DFT results

Compound, Symmetry, System, Theory, Remark, Volume [Å³ per atom], experimental value
stannite-type CuMn₂InSe₄, I-42m, -, PBEsol, -, 23.5, -
CaTe, Pm-3m, at 1.5 GPa, LDA, -, 26.9, CaTe (Fm-3m) at ambient pressure: volume = 31.93 Å³/atom (diffraction)
Ba5YC6, C2/m, -, PBEsol, -, 22.4, -
Ta₂FeIr₂NiZn₂, P-4m2, -, r2SCAN, doubtful: it relaxed to a cell whose proportions differ from the given one's by over 8%, 14.0, -
TaSn, I4/mmm, -, PET-MAD-S 1.6 (machine-learned potential), -, 22.4, -
Cu₂HgPbS₃Se, Cc, -, r2SCAN, -, 23.0, -
Ge4Si5C3, Pm, at 8 GPa, GAM, -, 15.2, -
Cd₃Bi₂S₂Cl₈, C2/m, -, rev-vdW-DF2, -, 26.4, -
C₁₈H₁₄N₂S₄, P2₁/c, -, r2SCAN+D4, -, 11.1, "volume = 11.28 Å³/atom (295 K, diffraction)"
Ca₂Ir₃As₄, P4mm, +0.75% [001] uniaxial strain, TM, -, 18.7, -
Pt₆InAl, P4/mmm, -, r2SCAN, -, 15.5, -
AuAlF₅, P4/n, -, HSE06+D3(BJ), -, 14.8, -
SnPt4S10, C2/m, at 6 GPa, PET-OMAD-S+D3(BJ) (machine-learned potential), -, 15.9, -
Al₅BNP₃As₂, Pm, -, PET-OMAD-S (machine-learned potential), -, 17.5, -
Ba₃CaLa₂N₄, Pm, under an applied pressure of 4.5 GPa, r2SCAN, -, 23.3, -
CsNa2P, R3m, -, SevenNet-0 (machine-learned potential), -, 36.2, -